Computed values

monoclinic Rb3AgNi2F9 (space group C2/m)
functional: HSE06
computed minimum direct band gap: 1.95 eV

monoclinic Ra2VCl6 (space group P2_1/c)
functional: HSE06
computed minimum direct band gap: 3.89 eV
computed Eg^SOC: 3.77 eV

triclinic BaMn2(P2O7)2 (space group P-1)
functional: HSE06
computed minimum direct band gap: 3.27 eV

rutile TiO2 (space group P42/mnm)
functional: GW (G0W0 from r²SCAN)
computed minimum direct band gap: 3.38 eV
QP weight at the VBM: 0.72
Z_CBM: 0.73
experiment: smallest direct gap 3.2 eV (rutile)

trigonal Ca5O4(OH)2 (space group P-3m1)
functional: HSE06
computed minimum direct band gap: 5.76 eV
computed Eg^SOC: 5.63 eV

tetragonal La3As2O7Cl (space group P4_2/mnm)
functional: HSE06
computed minimum direct band gap: 4.34 eV
computed Eg^SOC: 4.34 eV

monoclinic CsRbIn2Cl4 (space group P2/m)
functional: HSE06
computed minimum direct band gap: 3.46 eV
computed Eg^SOC: 3.29 eV

monoclinic CaCuGe2O6 (space group C2/c)
functional: HSE06
computed minimum direct band gap: 3.80 eV

monoclinic Ag2Ge3Te4 (space group C2/m)
functional: r²SCAN+rVV10
computed minimum direct band gap: 0.80 eV
computed Eg^SOC: 0.38 eV

monoclinic SiAsH (space group Pm)
functional: r²SCAN+rVV10
computed minimum direct band gap: 2.06 eV

MoO(P2O7) (space group C2/m)
functional: HSE06
computed minimum direct band gap: 2.72 eV
computed Eg^SOC: 2.72 eV

tetragonal Fr4TlF5 (space group I4)
functional: HSE06
computed minimum direct band gap: 5.82 eV
computed Eg^SOC: 5.49 eV
computed minimum direct band gap with spin-orbit coupling: 5.56 eV

AgHgBr2Cl (space group P21/m)
functional: HSE06
computed minimum direct band gap: 1.77 eV
computed Eg^SOC: 1.76 eV
computed minimum direct band gap with spin-orbit coupling: 1.76 eV

monoclinic TlVF4 (space group P2_1/m)
functional: HSE06
computed minimum direct band gap: 3.56 eV
computed Eg^SOC: 3.53 eV

tungsten bronze-type K2CeTa5O15
functional: HSE06
computed minimum direct band gap: 2.81 eV

tetragonal Zn2PdO4 (space group P4_122)
functional: HSE06
computed minimum direct band gap: 3.01 eV
computed Eg^SOC: 2.87 eV

monoclinic Na3Ce2NpTe6 (space group C2/m)
functional: HSE06
computed minimum direct band gap: 1.95 eV

C9H13NO6S (space group P21)
functional: r²SCAN+rVV10
computed minimum direct band gap: 4.52 eV

orthorhombic BaEr2CoO5 (space group Immm)
functional: HSE06
remark: 4f levels left out
computed minimum direct band gap: 3.22 eV

Cs2CdBr2Cl2 (space group I4/mmm)
functional: HSE06
computed minimum direct band gap: 4.30 eV
computed Eg^SOC: 3.97 eV

monoclinic SrCa4O5 (space group C2/m)
functional: HSE06
computed minimum direct band gap: 5.48 eV
computed Eg^SOC: 5.15 eV

monoclinic NaCa2LaS4 (space group P2/m)
functional: HSE06
computed minimum direct band gap: 2.55 eV
computed Eg^SOC: 2.53 eV

rhombohedral Y2(SO4)3 (space group R-3c)
functional: GW (G0W0 from r²SCAN)
computed minimum direct band gap: 9.43 eV
QP weight at the VBM: 0.80
Z_CBM: 0.88
computed Eg^SOC: 9.42 eV
computed minimum direct band gap with spin-orbit coupling: 9.42 eV

monoclinic TlAsF4 (space group C2)
functional: r2SCAN
computed minimum direct band gap: 4.95 eV
computed Eg^SOC: 4.67 eV

orthorhombic Cs2RbAlSb2 (space group Ibam)
functional: HSE06
computed minimum direct band gap: 1.37 eV
computed Eg^SOC: 1.34 eV
computed minimum direct band gap with spin-orbit coupling: 1.37 eV

orthorhombic Lu2PdO4 (space group Cmce)
functional: r2SCAN
computed minimum direct band gap: 0.79 eV

rhombohedral SbSiSe3 (space group R-3)
functional: GW (G0W0 from r²SCAN)
computed minimum direct band gap: 1.18 eV
QP weight at the VBM: 0.76
Z_CBM: 0.78
computed Eg^SOC: 1.09 eV
computed minimum direct band gap with spin-orbit coupling: 1.09 eV

SrCr(PO4)2 (space group C2/m)
functional: HSE06
computed minimum direct band gap: 1.91 eV

NbMnFeSi (space group F-43m)
functional: r2SCAN
computed minimum direct band gap: 0.37 eV

bromide of Millon's base (Hg2NBr)
functional: HSE06
computed minimum direct band gap: 2.47 eV
computed Eg^SOC: 2.11 eV
computed minimum direct band gap with spin-orbit coupling: 2.39 eV

monoclinic C12H8Cl2N4Pd (space group P2_1/c)
functional: HSE06
computed minimum direct band gap: 2.89 eV
computed Eg^SOC: 2.86 eV

CdZnSe2 (space group I-42d)
functional: HSE06
computed minimum direct band gap: 1.90 eV
computed Eg^SOC: 1.77 eV
computed minimum direct band gap with spin-orbit coupling: 1.77 eV
experiment: CdZnSe2 (alloy, F-43m): band gap 2.1 eV (experimental value quoted from Adachi's 2009 compilation)